First-principles data

When HgF2 (Fm-3m) is calculated with rev-vdW-DF2, the E_form is -1.46 eV per atom. Experimentally, it has a formation enthalpy of -418 kJ/mol, or -1.44 eV/atom (298 K). When C15 LaPt2 is calculated with r2SCAN+rVV10, the E_form is -1.15 eV per atom. When RbTbSe2 (R-3m, No. 166) is calculated with HSEsol, the E_form is -1.97 eV per atom. We ran BLYP on WCl4 (C2/m) and found that its E_form is -0.92 eV per atom. Experiment gives WCl4 (C2/m) a formation enthalpy of -443.1 kJ/mol (298 K). We ran PBE+D3 on CeN (Fm-3m) and found that its E_form is -1.54 eV per atom. In the lab, it shows a formation enthalpy of -78 kcal/mol (298 K). We ran LAK on LaB6 (Pm-3m, No. 221) and found that its E_form is -0.59 eV per atom. In experiments on LaB6 (Pm-3m), the formation enthalpy is -400 kJ/mol (cubic hexaboride). When cubic Laves phase LuAl2 (Fd-3m) is calculated with r2SCAN0, the E_form is -0.56 eV per atom. We ran RPBE on tetragonal CsAuBr3 perovskite and found that its E_form is -0.92 eV per atom. We ran vdW-DF2 on Ag2MoI4O14 (C2/c) and found that its E_form is -0.73 eV per atom. When Th3Si2 (P4/mbm, No. 127) is calculated with HSE06+D3, the E_form is -0.81 eV per atom. Measurements on it find a formation enthalpy of -284.9 kJ/mol (tetragonal, 298 K). When distorted-rutile NbO2 (I41/a, No. 88) is calculated with SCAN, the E_form is -2.81 eV per atom. In experiments on it, the formation enthalpy is -812 kJ/mol (298 K). We ran B3LYP on beta-Ge3N4 (P63/m, No. 176) and found that its E_form is 0.03 eV per atom. As measured, Ge3N4 (phase not stated) has a formation enthalpy of -15.1 kcal/mol (298 K). When Rh2VSn (I4/mmm, No. 139) is calculated with RPBE, the E_form is -0.40 eV per atom. When spinel CdIn2S4 is calculated with LAK, the E_form is -0.90 eV per atom. When SbO2 (Pna21) is calculated with rev-vdW-DF2, the E_form is -1.45 eV per atom. In the lab, it shows a formation enthalpy of -214 kcal/mol for Sb2O4 (orthorhombic, 298 K). When LiFePO4 (Pnma, No. 62) is calculated with rVV10, the E_form is -2.05 eV per atom. Experimentally, it has a formation enthalpy of -1616 kJ/mol (high-temperature drop calorimetry). We ran BLYP on KCu4AsS4 (P21, No. 4) (remark: it relaxed far from the starting structure) and found that its E_form is -0.43 eV per atom. We ran revPBE on NaClO3 (P213, No. 198) and found that its E_form is -0.53 eV per atom. Experimentally, it has a formation enthalpy of -0.7582 eV/atom (298.15 K, National Bureau of Standards evaluation of thermochemical measurements). We ran r2SCAN+D3 on 1T-TiSe2 and found that its E_form is -1.29 eV per atom. We ran r2SCANh on RbAg2SbS4 (P3221, No. 154) and found that its E_form is -0.53 eV per atom. When orthorhombic bixbyite Mn2O3 is calculated with r2SCAN0, the E_form is -2.06 eV per atom. Experimentally, it has a formation enthalpy of -958 kJ/mol (orthorhombic). We ran rVV10 on K2EuSiSe5 (P21/c) and found that its E_form is -1.10 eV per atom. When chalcopyrite AgGaTe2 is calculated with vdW-DF3-opt2, the E_form is -0.21 eV per atom. Measurements on AgGaTe2 (I-42d) find a formation enthalpy of -140.2 kJ/mol. When La3Si2 (P4/mbm, No. 127) is calculated with vdW-DF2, the E_form is -0.53 eV per atom.